DFT results

r2SCAN+D3(BJ) run on TiV4C5 [R-3m], +2% biaxial strain in the (0001) plane finished: density of states within about 0.2 eV of the Fermi level = 0.388 states/eV per atom, energy relative to the unstrained cell = 14.98 meV/atom, mean in-plane stress, positive in tension = 12.86 GPa
PBEsol+DMFT run on CuPt4Ni3 [P4/mmm], +2% uniaxial strain along [001] finished: largest lasting moment of a d shell in the paramagnet = 0.345 μB, largest instantaneous moment of a d shell = 1.060 μB, mass enhancement of the quasiparticles = 1.550
SevenNet-0+D3(BJ) (machine-learned potential) run on zirconium germanate [Cmmm] finished: lowest optical phonon at the zone centre (negative if imaginary) = 123.3 cm⁻¹
SevenNet-l3i5 (machine-learned potential) run on AlGa2ScN4 [I-4] finished: shear modulus (Hill average) = 72.39 GPa, Young's modulus (Hill average) = 188.8 GPa, elastic constant C11 = 219.5 GPa, elastic constant C12 = 129.9 GPa, elastic constant C13 = 133.6 GPa, elastic constant C33 = 213.9 GPa
LDA run on pyrite lithium superoxide, at 10 GPa finished: volume = 7.6 Å³/atom; vs measured: LiO2 (Fm-3m) at ambient pressure: volume = 8.59 Å³/atom (diffraction)
MACE-MPA-0 (machine-learned potential) run on V2WC [Cmcm] finished: formation energy = -0.16 eV/atom
r2SCAN+D3(BJ) run on β-indium monoselenide [P6_3/mmc], -1% uniaxial strain along [0001] finished: lattice constant a = 4.026 Å, lattice constant c = 16.79 Å, density = 5.461 g/cm³, mean distance to the nearest neighbour = 2.643 Å, shortest distance from Se to its first shell of neighbours = 2.643 Å, longest distance from Se to its first shell of neighbours = 2.643 Å; vs measured: unstrained InSe (hexagonal, P63/mmc): density = 5.55 g/cm³; unstrained InSe (β, P63/mmc): a = 4, c = 16.62 Å (exfoliated flakes, X-ray diffraction)
GGA-PBEsol run on GaMn4 [I4/m] finished: density of states within about 0.2 eV of the Fermi level = 1.354 states/eV per atom
LDA run on Al3P2As [C2/c] finished: computed band gap = 0.00 eV
optPBE-vdW run on OsBe4Ge [F-43m], on the lattice of Be4FeGe finished: density of states within about 0.2 eV of the Fermi level = 0.158 states/eV per atom, shear modulus (Hill average) = 89.23 GPa, Young's modulus (Hill average) = 238.5 GPa, elastic constant C11 = 470.2 GPa, elastic constant C12 = 129.6 GPa, elastic constant C44 = 56.12 GPa
r²SCAN run on guanajuatite (bismuth selenide), -0.75% uniaxial strain along [010] finished: hole mass (harmonic mean over directions) = 0.571 m_e, energy relative to the unstrained cell = 0.322 meV/atom, uniaxial stress, positive in tension = -0.471 GPa; vs measured: unstrained Bi2Se3 (R-3m): hole mass = 0.12 m_e
GGA-PBEsol run on tristrontium dibismuthide [R-3c] finished: formation energy = -0.83 eV/atom